DFT results

At the PBEsol level, WCu4 (space group I4/m) shows a bulk modulus B of 201 GPa.
According to rVV10, C3H12GaN (space group R3m) (remark: doubtful) has a hole effective mass mh* harmonically averaged over directions of 1.851 m0.
At the PBEsol level, LaCoGe3 (space group I4mm) shows a DOS near EF (about ±0.2 eV) of 0.374 states/eV per atom.
At the MS1 level, Pb2ZrSnO6 (space group P4/mmm) shows a median optical transition energy E_med of 6.192 eV.
According to vdW-DF-cx, TiSn3S4Se4 (space group Pm) (remark: doubtful: it includes the strain energy of another functional's geometry) has an enthalpy of formation of -0.69 eV/atom.
At the r2SCAN level, ZnSnO3 (space group R32) shows an elastic Debye temperature θD of 446.7 K.
At the PET-OMat-S (machine-learned potential) level, Ti5Hf (space group Amm2) shows a bulk modulus B of 103 GPa.
According to PBEsol, TaPt6Sn (space group P4/mmm) (biaxial ε∥ = -1.5%, (001) plane) has a cell volume per atom of 15.6 Å³ per atom.
At the PBEsol level, ordered Sr0.5Ca0.5S2 (space group P4/nbm) shows a bulk modulus B of 58 GPa.
According to rev-vdW-DF2, Hf2SnS5Se (space group P3m1) has a me* of 0.50 m0.
At the PBEsol level, LaNiO6Br (space group P312) (remark: not the ground state; without LO-TO splitting) shows a highest-frequency Γ mode without LO–TO splitting of 628 cm^-1.
At the HSE06 level, Sr3Ta2TiO9 (space group P-3m1) (-0.8% uniaxial strain along [11-20]) shows a DOS near EF (about ±0.4 eV) of 0.194 states/eV per atom, an energy relative to the unstrained structure of 0.585 meV/atom and a uniaxial stress (tension positive) of -1.862 GPa.
According to PET-OMat-S (machine-learned potential), NbAgCu4 (space group F-43m) has a longitudinal wave speed cL in a polycrystal of 4.988 km s⁻¹, a polycrystalline transverse sound velocity of 2.609 km s⁻¹ and an elastic Debye temperature θD of 363.8 K.
According to r2SCAN, Hf4MnFe3 (space group P4/mmm) (at 2 GPa) has a lattice parameter along the a axis of 3.114 Å, a unit-cell edge length c of 12.51 Å, a calculated density of 12.82 g/cm³, a mean distance to the closest neighbouring atom of 2.690 Å, a shortest Hf–neighbor distance in the first coordination shell of 2.678 Å and a distance from Hf to its farthest first-shell neighbor of 2.721 Å.
At the PBEsol level, MoAs2 (space group Cmc2_1) (biaxial ε∥ = +1%, (001) plane) shows a cell volume per atom of 16.9 Å³ per atom. Measurements on unstrained MoAs2 (C2) find a volume of 16.77 Å³/atom (diffraction).
At the LDA level, HfZr2S3Te3 (space group Cm) shows a DOS near EF (about ±0.2 eV) of 0.185 states/eV per atom.
At the r2SCAN+D3(BJ) level, TaSeS (space group R3m) (R3m ordered phase, 15% dissimilar pairs) shows an enthalpy of formation of -1.08 eV/atom.
At the PBEsol level, FeCu2 (space group P2_1/m) (+3% [100]/[010] shear strain) (remark: not the ground state) shows a DOS near EF (about ±0.4 eV) of 1.076 states/eV per atom, a maximum local spin moment of 2.453 μB, an energy relative to the unstrained structure of 2.895 meV/atom and a tangential stress of 2.756 GPa.
According to r2SCAN, Y3Ru2Pb (space group P4/mmm) has a lowest zone-center optical phonon frequency (negative if imaginary) of 49.61 cm^-1.
According to PET-OMAD-S (machine-learned potential), ZrScC4 (space group P6/mmm) (remark: doubtful: it relaxed to a cell whose proportions differ from the given one's by over 8%) has a lowest zone-center optical phonon frequency (negative if imaginary) of 126.4 cm^-1.
According to HSE06+D3, XeF2 (space group I4/mmm) (ε_[001] = -0.75%, uniaxial) has a computed Eg of 4.78 eV.
At the MACE-MPA-0 (machine-learned potential) level, TiMoCo4Ag2 (space group P-4m2) (remark: without LO-TO splitting) shows a highest-frequency Γ mode without LO–TO splitting of 251 cm^-1.
At the N12 level, Sr2Pt4AgSb3 (space group P-4m2) (remark: doubtful) shows a DOS near EF (about ±0.2 eV) of 0.392 states/eV per atom.
According to PBEsol, BaSrAg2Te2F2 (space group P4mm) has a cell volume per atom of 22.9 Å³ per atom.
According to r2SCAN, Sr2Rh4NiSb3 (space group P-4m2) has a net magnetization of 0.11 μ_B/atom.
According to DSH, Sc2VAsO8 (space group I-4) (-1% uniaxial strain along [001]) has a computed Eg of 5.33 eV.
At the MACE-MPA-0 (machine-learned potential) level, Ta3WTi2C6 (space group P-3m1) (+0.5% uniaxial strain along [11-20]) shows a cell volume per atom of 10.8 Å³ per atom.
At the r2SCAN-L level, Sc4SnPTe2 (space group P2/m) shows a computed Eg of 0.00 eV.
According to r2SCAN, Ca2CdSn (space group Fm-3m) has a cell volume per atom of 27.9 Å³ per atom.
According to r2SCAN, Pt8Cu (space group I4/mmm) has a calculated density of 20.09 g/cm³, a mean distance to the closest neighbouring atom of 2.714 Å, a lattice parameter along the a axis of 8.289 Å, a unit-cell edge length c of 3.907 Å and an average Pt-site bond length (12 nearest neighbors) of 2.767 Å.
According to HSE06, MnNiAl2 (space group P4/mmm) (remark: doubtful) has a lowest zone-center optical phonon frequency (negative if imaginary) of 148.6 cm^-1.
According to r2SCAN, VMnFe4 (space group F-43m) (in the unit cell of VMoFe4) (remark: doubtful) has a bulk modulus B of 151 GPa.